According to r2SCAN, In$_{6}$IrO$_{12}$ (R-3, no. 148) has a ρ of 7.66 g/cm3, a signed distance to the hull of all other phases (positive above) of 22 meV atom⁻¹ and a cohesive energy per atom of 4.52 eV atom⁻¹.
At the r2SCANh level, Li2HgSiSe4 (I-42m) shows a ΔE$_{f}$ of -0.87 eV atom⁻¹.
At the r2SCAN+rVV10 level, a RbMo3Te3(12-30) slab (P6_3/m) shows a work function Φ of 3.59 eV.
According to r2SCAN, AuGa2 (Fm-3m) has a ΔE$_{f}$ of -0.23 eV atom⁻¹.
At the the study of a defect (r2SCAN, against HSE06's band edges) level, a N dopant on an O site (N$_\text{O}$) in ZnIn$_{2}$SnO$_{6}$ (R3, no. 146) shows a defect formation energy at mid-gap under the most favorable growth conditions of 2.94 eV.
According to HSE06, HgZn$_{2}$Te$_{2}$S (Cmc2$_{1}$, no. 36) has a HSE06 hole complexity factor of 1.0, a hole mass m$_{h}$ along the lowest-mass direction with the HSE06 hybrid functional of 0.29 m_0, a largest principal hole effective mass (HSE06) of 1.34 m_0, a HSE06 minimum direct VB1–VB2 splitting near the VBM of 0.12 eV, an assured hole complexity factor calculated with the HSE06 hybrid functional of 1.0 and an assured hole density-of-states effective mass (HSE06) of 0.41 m_0.
At the r2SCAN level, a Hf$_{5}$Te$_{4}$(210) slab (I4/m, no. 87) shows a surface energy σ of 0.69 J m-2.
According to HSE06, BaTi$_{2}$O$_{5}$ (Pnma, no. 62) has an average volume per atom of 13.8 Å^3/atom. Experiment gives BaTi2O5 (C2) a volume of 12.70 Å³/atom (293 K, diffraction).
According to r2SCAN+rVV10, Ba$_{2}$Zn$_{5}$Ge$_{3}$ (P4mm, no. 99) has a net spin moment of 0.00 μB/atom.
According to r2SCAN+rVV10, against HSE06's band edges, interstitial Cd in Al2BiP (I-42d) has a donor transition level below the conduction band minimum of 0.45 eV and a trap depth of the deepest defect level, relative to the nearest band edge of 0.69 eV.
According to r2SCAN, the (03-1) surface of Co2Ni13 (P-1) has a surface energy σ of 2.17 J m-2.
At the r2SCAN level, a neutral vacancy on the Ga sublattice (V$_\text{Ga}$) in Cr$_{2}$GaC (P6$_{3}$/mmc, no. 194) (gallium-rich environment) shows an energy of formation of 2.05 eV.
At the r2SCAN level, Fe3GaB (C2/m) shows a ΔE$_{f}$ of -0.11 eV atom⁻¹.
According to r2SCAN+rVV10, a γ-Sn$_{3}$N$_{4}$(100) slab has a non-dissociative H$_{2}$ adsorption energy E$_{ads}$ with the chosen functional of -0.09 eV.
According to r2SCAN, Sc$_{4}$AgIn$_{3}$ (P4/mmm, no. 123) (remark: the magnetic order is undecided) has a net spin moment of 0.00 μB/atom.
According to r2SCAN+rVV10, AcFeN$_{2}$ (P3$_{1}$21, no. 152) has a max. atomic moment of 2.97 μB, a magnetic polarization J of 0.00 T and an energy by which FM order is favored over the best competing order of -687 meV per magnetic atom.